{"formula": "Ga2In4P3As3", "sg": "Cm", "xc": "PBEsol", "enthalpy of formation [eV/atom]": -0.23}
{"formula": "Zn3MgSe4", "sg": "Pm-3m", "xc": "PET-OMat-S (machine-learned potential)", "enthalpy of formation [eV/atom]": -0.60}
{"formula": "Hg2AuAgTe2I2", "sg": "Pmc2_1", "xc": "PET-OMAD-S (machine-learned potential)", "enthalpy of formation [eV/atom]": -0.17}
{"formula": "ZnGeSb2", "sg": "P-4m2", "case": "two-dimensional crystal, 1 monolayer", "xc": "vdW-DF-cx", "remark": "doubtful: it includes the strain energy of another functional's geometry", "enthalpy of formation [eV/atom]": 0.37}
{"formula": "Al3BAs4", "sg": "P-43m", "xc": "PBEsol", "enthalpy of formation [eV/atom]": -0.20}
{"formula": "CsCl-type rhodium aluminide", "expt.": "formation enthalpy -212.7 kJ/mol (powder, direct synthesis calorimetry)", "xc": "PBE", "enthalpy of formation [eV/atom]": -1.05}
{"formula": "AgNaCO3", "sg": "P6_3/mmc", "xc": "PBEsol+D3", "enthalpy of formation [eV/atom]": -1.28}
{"formula": "GeSi3C3Sn", "sg": "Pm", "xc": "rSCAN", "remark": "doubtful: it includes the strain energy of another functional's geometry", "enthalpy of formation [eV/atom]": 0.28}
{"formula": "ZnCdMgO3", "sg": "P3m1", "xc": "vdW-DF-C09", "remark": "doubtful: it includes the strain energy of another functional's geometry", "enthalpy of formation [eV/atom]": -1.83}
{"formula": "Bi2Sb4Se6Te3", "sg": "C2/m", "xc": "r2SCAN", "remark": "doubtful: it includes the strain energy of another functional's geometry", "enthalpy of formation [eV/atom]": -0.24}
{"formula": "Bi4AsTe4Br", "sg": "C2/m", "xc": "PBE+D3(BJ)", "enthalpy of formation [eV/atom]": -0.23}
{"formula": "NbAs", "sg": "I41md", "xc": "PET-OMat-S (machine-learned potential)", "enthalpy of formation [eV/atom]": -0.66}
{"formula": "NiSi2", "sg": "P-3m1", "expt.": "NiSi2 (Fm-3m): formation enthalpy -86.5 kJ/mol (298 K)", "xc": "revPBE", "remark": "doubtful: it includes the strain energy of another functional's geometry", "enthalpy of formation [eV/atom]": -0.09}
{"formula": "Si3Ge3N8", "sg": "C2", "xc": "SevenNet-0 (machine-learned potential)", "enthalpy of formation [eV/atom]": -0.56}
{"formula": "Al2AsSb", "sg": "Pmn2_1", "xc": "PET-OMAD-S+D3(BJ) (machine-learned potential)", "enthalpy of formation [eV/atom]": -0.18}
{"formula": "spinel trisilicon tetranitride", "expt.": "formation enthalpy -776 kJ/mol (powder, oxide melt drop solution calorimetry)", "xc": "MACE-MPA-0 (machine-learned potential)", "enthalpy of formation [eV/atom]": -1.02}